Calculated properties

compound  space group  case  theory  remark  result  experiment
KNaPb2Br6  R3  neutral Na-on-Pb antisite (site 1 of 2), 30-atom cell, from the pure elements  GGA-PBEsol  -  formation energy E_f 0.10 eV  -
Au2Cu3InSn6  R-3  (11-20) surface, 11.2 Å film  r²SCAN  -  WF 4.31 eV  -
Hf1 In1 Mn1 S3  Cmcm, orthorhombic  neutral point defect V_In, 36-atom supercell, referenced to the pure elements  vdW-DF2  not the ground state; doubtful: it includes the strain energy of another functional's geometry  formation energy E_f -0.16 eV  -
C6 Hf7 N2 Ti1  Cm, monoclinic  point defect P_N (site 2 of 2), substitution level 1/4  PBEsol+DMFT  -  max. long-lived d moment (PM state) 0.036 μ_B; maximum equal-time d-shell moment 1.491 μ_B  -
Hg1 Mg1 Te3 Zn1(010)  Cm, monoclinic  t_film = 6.7 Å  HSE  -  ionization potential (IP) 5.76 eV  -
beta-GaSe  P6_3/mmc, hexagonal  -  rSCAN  -  calculated largest gap near EF 1.430 eV; calculated highest occupied to lowest unoccupied eigenvalue gap 1.430 eV  band gap 2.0 eV
Si7 Zr10  P-31m, trigonal  point defect As_Si (6-fold site), substitution level 1/21  r²SCAN  -  lattice constant a 8.104 Å; unit-cell edge length c 5.668 Å; mean distance between the dopant and its 6 nearest neighbours 2.609 Å; ΔV/V (per-atom volumes) 0.104 %  -
α-PbO2-type SnO2  Pbcn  Mn substituting for Sn, 25% Mn  MVS  -  net spin magnetisation per cell 3 μ_B; highest spin moment of any atom 2.995 μ_B  -